According to r2SCAN+U+rVV10, GaV$_3$O$_9$ (C2/c, #15) has a formation energy of -2.23 eV per atom.

At the HSE06 hybrid DFT level, DyNbO4 (I41/a) (remark: 4f levels left out) shows a theoretical least direct gap of 5.63 eV. When DyNbO4 (monoclinic fergusonite, C2/c) is measured, the band gap is 4.9 eV (powder, 300 K, diffuse reflectance).

At the r2SCAN meta-GGA level, niobium monoxide (NbO) (Pm$\bar{3}$m, #221) shows a bulk modulus of 260 GPa.

At the r2SCAN+rVV10 level, indium antimonide (InSb) shows a bulk modulus of 46 GPa. Experiment gives it a bulk modulus of 47 GPa (zincblende).

According to r2SCAN+rVV10, Cd$_2$Sn$_2$Sb$_3$P (C2, #5) has a volume of 31.8 Å³ per atom.

At the r2SCAN+U+rVV10 level, AgCuF$_3$ (P2$_1$/c, #14) shows a density of 6.22 g/cm³ and an energy above competing phases of -2 meV/atom.

At the AFQMC on cohesion (against r2SCAN) level, aluminum nitride (AlN) shows a correction by AFQMC to the cohesive energy of 0.02 eV per atom.

According to r2SCAN meta-GGA, wollastonite (CaSiO3) (P-1) has a net magnetic moment of 0.00 μB per atom.

According to r2SCAN meta-GGA, ZrFe$_4$Al (F$\bar{4}$3m, #216) has a net magnetic moment of 1.25 μB per atom.

At the an optimally tuned hybrid (PBE-based, with a spin-orbit correction) level, Rb2SnO2 (P-1) shows a theoretical excess of the least direct gap over the band gap, by the optimally tuned hybrid of 0.00 eV.

At the HSE06 hybrid DFT level, β-Si3N4 (P63/m) shows a volume of 10.4 Å³ per atom. Experiment gives it a volume of 10.39 Å³/atom (200 K, diffraction).

According to r2SCAN+rVV10, Ge$_2$TeSe (Pm, #6) has a shear modulus of 25 GPa and a Young's modulus of 61 GPa.

At the a learned potential, Reuss's bound at 300 K, on a structure that the potential relaxed and DFT didn't level, Ag$_2$Al$_2$Te$_3$S (C2, #5) shows a Reuss bulk modulus at 300 K by a learned potential of 52.8 GPa.

At the r2SCAN meta-GGA level, Ag$_2$SnSe$_2$S (Cmc2$_1$, #36) shows a density of 5.46 g/cm³, an energy above competing phases of 17 meV/atom and a cohesive energy of 3.13 eV/atom.

At the r2SCAN meta-GGA level, TiV$_5$(111) surface (C2/m, #12) shows a surface energy of 2.53 J/m².

At the HSE06 hybrid DFT level, Al$_6$Ge$_5$ (R$\bar{3}$c, #167) shows a theoretical band gap of 0.83 eV.

At the r2SCAN meta-GGA level, NiAs-type nickel(II) telluride (P6$_3$/mmc, #194) shows a bulk modulus of 54 GPa. Experimentally, it has a bulk modulus of 103 GPa.

At the r2SCAN+rVV10 level, Sr$_6$ZrSe$_8$ (Fm$\bar{3}$m, #225) shows a formation energy of -2.20 eV per atom.

At the r2SCAN+rVV10 level, the (100) surface plane of hexahydroborite (Ca[B(OH)$_4$]$_2$·2H$_2$O) shows an ionization potential of 7.96 eV.

At the r2SCAN meta-GGA level, ThFe$_4$Al$_8$ (I4/mmm, #139) shows a largest atomic moment of 2.12 μB, a magnetisation of 0.00 T, a size of the spin polarisation at Fermi level of 0.00 % and a lead of parallel spins over the best other order of -19 meV per magnetic atom. Measurements on ThFe4Al8 (I4/mmm) find an ordered moment of 1 μB (powder, for Fe, 1.5 K, neutron diffraction).

According to r2SCAN+rVV10, the (110) surface of PbIn2O5 (Cmcm) has a surface energy of 0.88 J/m².

At the r2SCAN+DMFT at 600 K with U = 4.5 eV, J = 0.7 eV and a fixed double counting level, Cr$_3$P (I$\bar{4}$, #82) (u: 4.5, j: 0.7, double counting: fixed, bands: r2scan, kelvin: 600) shows a magnetic ions' share of the states at the poorer edge of the gap by DMFT, taken as 0 if there is no gap or a wide band sets it of 0.00 %.

At the the RPA on formation and cohesion (on r2SCAN's orbitals) level, As$_2$TeSe$_2$ (C2/m, #12) shows a formation energy by the RPA of -0.09 eV per atom and a cohesive energy by the RPA of 2.61 eV per atom.

At the HSE06 hybrid DFT level, Mg$_4$TeSe$_3$ (R3m, #160) shows a theoretical least direct gap of 2.46 eV.

According to r2SCAN meta-GGA, AlSiSe (R$\bar{3}$m, #166) has a shear modulus of 19 GPa and a Young's modulus of 46 GPa.

At the r2SCAN meta-GGA level, TiCoRuGa (F-43m) shows a density of 8.88 g/cm³, an energy above competing phases of -4 meV/atom, a cohesive energy of 5.24 eV/atom and a states at Fermi level of 0.06 per eV per atom.

According to r2SCAN meta-GGA, CaNiIn$_2$(010) surface (Cmcm, #63) (nonmagnetic calculation) has a work function of 2.76 eV.

According to r2SCAN+U, V$_2$Si$_2$O$_7$ (P$\bar{1}$, #2) has a density of 3.77 g/cm³ and an energy above competing phases of 44 meV/atom.

At the r2SCAN meta-GGA level, BiSc6S4 (Cmcm) shows a volume of 19.7 Å³ per atom.

At the r2SCAN meta-GGA level, K$_3$Li$_3$P$_2$ (R$\bar{3}$m, #166) shows a formation energy of -0.55 eV per atom.

According to r2SCAN meta-GGA, the (201) surface of Sr-åkermanite (Sr2MgSi2O7) (P-421m) has a surface energy of 1.21 J/m².

At the HSE06 hybrid DFT level, Sc$_2$TeSe$_2$ (Immm, #71) shows a theoretical band gap of 1.33 eV.